At the r2SCAN level, trirutile iron(III) tellurate shows a largest atomic moment of 3.90 μB, a magnetisation of 0.00 T and a lead of parallel spins over the best other order of -128 meV per magnetic atom. In the lab, it shows an ordered moment of 4.19 μB (powder, for Fe, 4.2 K, neutron diffraction).
At the r2SCAN level, LaCeN2 (R-3m) (remark: the magnetic order is undecided) shows a largest atomic moment of 0.47 μB, a magnetisation of 0.00 T, a size of the spin polarisation at Fermi level of 0.00 % and a lead of parallel spins over the best other order of -2 meV per magnetic atom.
According to r2SCAN, CaCe2ThN4 (I4/mmm) (remark: the magnetic order is undecided) has a largest atomic moment of 0.70 μB, a magnetisation of 0.15 T, a size of the spin polarisation at Fermi level of 77 % and a lead of parallel spins over the best other order of 3 meV per magnetic atom.
At the r2SCAN level, LaMnFeSi2 (P4/nmm) shows a largest atomic moment of 3.63 μB, a magnetisation of 0.00 T, a size of the spin polarisation at Fermi level of 0.00 % and a lead of parallel spins over the best other order of -85 meV per magnetic atom.
According to r2SCAN, TbScGe (I4/mmm) (remark: 4f moments left out) has a largest atomic moment of 0.26 μB, a magnetisation of 0.15 T, a size of the spin polarisation at Fermi level of 48 % and a lead of parallel spins over the best other order of 13 meV per magnetic atom.
According to r²SCAN+U, LiCrP2O7 (lithium chromium diphosphate) (P21) (remark: the magnetic order is undecided) has a largest atomic moment of 2.43 μB, a magnetisation of 0.28 T and a lead of parallel spins over the best other order of 0.0 meV per magnetic atom.
At the r²SCAN+U level, Li2Mn3Si2O8 (P1) shows a largest atomic moment of 4.10 μB, a magnetisation of 0.00 T and a lead of parallel spins over the best other order of -34 meV per magnetic atom.
According to r2SCAN, Sc3GaS (Cmcm) (remark: the magnetic order is undecided) has a largest atomic moment of 0.05 μB, a magnetisation of 0.03 T, a size of the spin polarisation at Fermi level of 1 % and a lead of parallel spins over the best other order of 1 meV per magnetic atom.
According to r2SCAN, Na3HgF7 (P1) (remark: the magnetic order is undecided) has a largest atomic moment of 0.55 μB, a magnetisation of 0.00 T and a lead of parallel spins over the best other order of -1 meV per magnetic atom.
At the r2SCAN level, Lu3Sc (P63/mmc) shows a largest atomic moment of 0.52 μB, a magnetisation of 0.25 T, a size of the spin polarisation at Fermi level of 12 % and a lead of parallel spins over the best other order of 12 meV per magnetic atom.
At the r²SCAN+U level, Mn2TiO4 (P4322) shows a largest atomic moment of 4.19 μB, a magnetisation of 0.00 T and a lead of parallel spins over the best other order of -42 meV per magnetic atom. As measured, it has an ordered moment of 4.8 μB (α, for Mn, Mn II and Mn III sites, neutron diffraction). As measured, Mn2TiO4 (spinel, Fd-3m) has a saturation moment per atom of 0.0643 μB.
At the r²SCAN+rVV10 level, Y2Ge (P-62m) shows a largest atomic moment of 0.49 μB, a magnetisation of 0.30 T, a size of the spin polarisation at Fermi level of 78 % and a lead of parallel spins over the best other order of 36 meV per magnetic atom.
According to r²SCAN+U, TlGdMo2O8 (Pbcn) (remark: the magnetic order is undecided) has a largest atomic moment of 6.87 μB, a magnetisation of 0.00 T and a lead of parallel spins over the best other order of 0.0 meV per magnetic atom.
According to r²SCAN+rVV10, Co4Ni3 (R-3m) has a largest atomic moment of 1.95 μB, a magnetisation of 1.47 T, a size of the spin polarisation at Fermi level of 69 % and a lead of parallel spins over the best other order of 47 meV per magnetic atom.
At the HSE06 level, Zn3Al24O40 (Cm) (remark: the magnetic order is undecided) shows a largest atomic moment of 0.71 μB and a magnetisation of 0.04 T.
According to r2SCAN, Li9BaZn3 (C2/m) (remark: the magnetic order is undecided) has a largest atomic moment of 0.12 μB, a magnetisation of 0.04 T and a size of the spin polarisation at Fermi level of 1 %.
According to r2SCAN, CeCu2Zn3 (P6/mmm) has a largest atomic moment of 0.89 μB, a magnetisation of 0.00 T, a size of the spin polarisation at Fermi level of 0.00 % and a lead of parallel spins over the best other order of -5 meV per magnetic atom.
At the r2SCAN level, Ti3MnCo4 (R-3m) shows a largest atomic moment of 3.52 μB, a magnetisation of 0.77 T, a size of the spin polarisation at Fermi level of 65 % and a lead of parallel spins over the best other order of 45 meV per magnetic atom.
According to HSE06, ZnCr3(SO4)6 (R3) has a largest atomic moment of 2.46 μB, a magnetisation of 0.22 T and a lead of parallel spins over the best other order of 2 meV per magnetic atom.
According to r²SCAN+U, Zn2NiSeO6 (R3) has a largest atomic moment of 1.68 μB, a magnetisation of 0.00 T and a lead of parallel spins over the best other order of -1 meV per magnetic atom.
According to r2SCAN, TlTcO3 (Pm-3m) has a largest atomic moment of 0.88 μB, a magnetisation of 0.00 T, a size of the spin polarisation at Fermi level of 0.00 % and a lead of parallel spins over the best other order of -60 meV per magnetic atom.
According to r2SCAN, Ce2In3Ge3 (Pmmm) has a largest atomic moment of 0.80 μB, a magnetisation of 0.00 T, a size of the spin polarisation at Fermi level of 0.00 % and a lead of parallel spins over the best other order of -8 meV per magnetic atom.
At the r2SCAN level, Mg3NiO4 (Pm-3m) shows a largest atomic moment of 1.56 μB, a magnetisation of 0.00 T and a lead of parallel spins over the best other order of -209 meV per magnetic atom.
At the r²SCANh level, AlTa2O6 (P42/mnm) shows a largest atomic moment of 0.19 μB, a magnetisation of 0.00 T and a lead of parallel spins over the best other order of -8 meV per magnetic atom.
According to HSE06, BaSrZrNbO6 (F-43m) has a largest atomic moment of 0.18 μB and a magnetisation of 0.04 T.
According to r2SCAN, Ce3Sn (Pm-3m) has a largest atomic moment of 1.38 μB, a magnetisation of 0.50 T, a size of the spin polarisation at Fermi level of 41 % and a lead of parallel spins over the best other order of 37 meV per magnetic atom.
At the r2SCAN level, Fe4Ni15Ge (P4/mmm) (remark: the magnetic order is undecided) shows a largest atomic moment of 3.21 μB, a magnetisation of 1.19 T, a size of the spin polarisation at Fermi level of 52 % and a lead of parallel spins over the best other order of 3 meV per magnetic atom.
According to r2SCAN, Y2FeCrO6 (P21/c) has a largest atomic moment of 3.81 μB, a magnetisation of 0.00 T and a lead of parallel spins over the best other order of -133 meV per magnetic atom.
According to r²SCAN+U, Zn3CoFe8O16 (R3m) has a largest atomic moment of 4.00 μB, a magnetisation of 0.00 T and a lead of parallel spins over the best other order of -74 meV per magnetic atom.
At the r2SCAN level, BaMn3O6 (C2/m) (remark: the magnetic order is undecided) shows a largest atomic moment of 3.17 μB, a magnetisation of 0.39 T, a size of the spin polarisation at Fermi level of 34 % and a lead of parallel spins over the best other order of -21 meV per magnetic atom.
At the r2SCAN level, LuFe4Al8 (I4/mmm) shows a largest atomic moment of 1.95 μB, a magnetisation of 0.43 T, a size of the spin polarisation at Fermi level of 46 % and a lead of parallel spins over the best other order of 5 meV per magnetic atom. Measurements on LuFe4Al8 (I4/mmm) find an ordered moment of 1.3 μB (for Fe).
At the r2SCAN level, Y3MgC (Pm-3m) shows a largest atomic moment of 0.22 μB, a magnetisation of 0.10 T and a size of the spin polarisation at Fermi level of 55 %.